Calculated properties

Formula & Space group & Case & expt. & Theory & Remark & Result \\
\hline
GaYN2 & P3m1 & - & - & PBEsol & - & mean electron effective mass 0.13 electron masses \\
GeSiO$_{4}$ & Cmmm, No. 65 & - & - & BLYP & - & formation energy -2.1 eV per atom \\
TlCoO$_{2}$ & Pna2$_{1}$, No. 33 & - & - & PBE+U & - & net magnetic moment 0.0 μB per atom \\
HgZnSTe & R3m, No. 160 & - & - & PET-OMat-S (machine-learned potential) & - & volume 28 Å³ per atom \\
Fe$_{2}$CoNi & P4/mmm, No. 123 & -1.5% uniaxial strain along [100] & - & PBEsol & - & lattice constant c 3.448 Å; density 8.854 g/cm³; mean distance to the nearest neighbour 2.460 Å; shortest distance from Fe to its first shell of neighbours 2.460 Å; longest distance from Fe to its first shell of neighbours 2.497 Å; mean transverse strain 0.502 % \\
tetragonal CsPbI$_{3}$ & - & -3% biaxial strain in the (001) plane & - & B3LYP & - & calculated smallest direct gap 2.199 eV \\
HfMoSe2Te2 & - & sheet & - & PBEsol & doubtful: differences from other cells or methods may come from unequal k-meshes, smearings or other settings & largest spin moment on one atom 0.000 μB \\
Li$_{2}$CdPb & F$\bar{4}$3m, No. 216 & - & volume = 19.97 Å³/atom (diffraction) & PBE+D3(BJ) & - & volume 20 Å³ per atom \\
MoS$_{2}$ & - & nanosheet, -0.8% uniaxial strain in its plane, at right angles to a shortest lattice vector & - & HSE06 & - & calculated band gap 2.2 eV \\
Sc$_{2}$ZnSi & P4/mmm, No. 123 & at 4.5 GPa & - & PBEsol & - & volume 17 Å³ per atom \\
CdMnO$_{2}$ & R$\bar{3}$m, No. 166 & at 10 GPa & - & r2SCAN & - & net magnetic moment 1.2 μB per atom \\
TiSiO$_{4}$ & F$\bar{4}$3m, No. 216 & - & - & PBE & without LO-TO splitting & highest zone-center phonon frequency 1053 cm⁻¹ \\
HfZrO$_{4}$ & Pc, No. 7 & - & - & PBEsol & doubtful & hole mass (harmonic mean over directions) 2.485 m_e \\
SrSnO$_{3}$ & Pm$\bar{3}$m, No. 221 & on the lattice of SrTiO3 & - & PBEsol & - & Poisson's ratio (Hill average) 0.297; longitudinal speed of sound in a polycrystal 7.882 km/s; transverse speed of sound in a polycrystal 4.233 km/s; elastic Debye temperature 617.6 K \\
La$_{3}$YO$_{6}$ & R$\bar{3}$, No. 148 & -1% biaxial strain in the (0001) plane & - & MACE-MPA-0 (machine-learned potential) & - & energy relative to the unstrained cell 1.601 meV/atom; mean in-plane stress, positive in tension -1.450 GPa \\
Al$_{4}$PAs$_{2}$Sb & R3m, No. 160 & - & - & r2SCAN & - & volume 24 Å³ per atom \\
PbHfO$_{3}$ & Pm$\bar{3}$m, No. 221 & on the lattice of PbTiO3 & - & r2SCAN & - & mean electron effective mass 0.26 electron masses \\
HfZr$_{2}$NbO$_{8}$ & I$\bar{4}$, No. 82 & - & - & WC & doubtful & density of states within about 0.4 eV of the Fermi level 0.328 states/eV per atom \\
WSeTe & - & nanosheet, +1% biaxial strain in its plane & - & MS2 & - & calculated band gap 1.4 eV \\
InGaS3 & R32 & +1.6% biaxial strain in the (0001) plane & unstrained InGaS3 (P61): band gap = 2.73 eV (imaging spectroscopic ellipsometry) & PBE & - & calculated band gap 0.3 eV \\
SnSSe & Cm, No. 8 & -0.8% biaxial strain in the (001) plane & SnSSe (alloy, P-3m1): band gap = 1.59 eV (nanostructure, diffuse reflectance) & GLLB-SC & - & calculated band gap 1.5 eV \\
LiNbO3-type ZnGeO$_{3}$ & - & +1% biaxial strain in the (10-10) plane & - & PBE & - & mean electron effective mass 0.20 electron masses \\
Hf3Si3N8 & R3 & - & - & PBE & - & calculated smallest direct gap 2.842 eV \\
Ba$_{2}$CuTe$_{3}$ & P$\bar{6}$, No. 174 & - & - & PW91 & - & density of states within about 0.2 eV of the Fermi level 0.939 states/eV per atom \\